Computed values

Calculations on Sr₂NCl (R3̄m) with PET-OMAD-S (machine-learned potential) yield a formation energy of -1.53 eV per atom.
Calculations on Tl₂S (P6₃/mmc) with PW91 yield a calculated energy band gap of 0.00 eV. As measured, Tl2S (R-3) has a band gap of 1.2 eV.
With DFT (PBEsol), we obtain for Ca₂SbI (P3m1) a theoretical density of 3.617 g/cm3, an avg. NN distance rNN of 3.079 Å, an a-axis length of 4.656 Å, a lattice parameter c of 8.042 Å and a mean first-shell distance ⟨R⟩ for the Ca site of 3.155 Å.
Calculations on VO₄ (C2/c) with rev-vdW-DF2 yield a cell volume per atom of 11.7 Å3/atom.
Calculations on In8P3As5 (Pm) (Pm order with 42% unlike pairs) with DFT (r2SCAN) yield a calculated energy band gap of 0.40 eV.
With PBE+D3(BJ), we obtain for TaHfSe₄ (P2/m) a formation energy of -1.04 eV per atom.
With DFT-LDA, we obtain for HgZnSTe (R3m) a formation energy of -0.37 eV per atom.
With DFT-LDA, we obtain for MgCuPCl (R3m) a cell volume per atom of 18.4 Å3/atom.
Calculations on Hf₂SnSiO₈ (I4̄m2) with PET-OMat-S (machine-learned potential) yield a GH of 29.39 GPa, an E_VRH of 84.00 GPa, an elastic stiffness coefficient c11 of 212.0 GPa, an elastic stiffness coefficient c12 of 209.5 GPa, an elastic stiffness coefficient c13 of 134.5 GPa and an elastic stiffness coefficient c33 of 415.0 GPa.
Calculations on SnWTe₄ (P6̄m2) with r²SCAN+rVV10 (remark: doubtful: the k-mesh, or the interpolation on it, may be too coarse) yield an electronic DOS in a window of about ±0.2 eV centered on the Fermi energy of 0.348 states/eV per atom.
With DFT (r2SCAN), we obtain for TiSi₂O₆ (C2) (remark: doubtful) an effective mass of electrons of 6.28 m₀.
With MACE-MPA-0 (machine-learned potential), we obtain for Cr₃Si (Fm3̄m) (+2% biaxial strain in the (110) plane) a cell volume per atom of 11.6 Å3/atom. Experimentally, unstrained Cr3Si (Pm-3n) has a volume of 11.81 Å³/atom (diffraction).
With SCAN, we obtain for NbSb₂ (C2/m) (-1.2% biaxial strain in the (010) plane) (remark: doubtful) an electronic DOS in a window of about ±0.2 eV centered on the Fermi energy of 0.151 states/eV per atom.
Calculations on FeCo3 (Cmmm) (+2.25% uniaxial strain along [001]) with DFT (PBEsol) yield a net magnetization of 1.83 μB per atom.
Calculations on BPO₄ (I222) (+3% uniaxial strain along [100]) with rSCAN yield a calculated minimum direct energy gap of 6.699 eV.
Calculations on Ta₄Pb₄C₅Ge₃ (P3m1) with rev-vdW-DF2 yield a calculated energy band gap of 0.00 eV.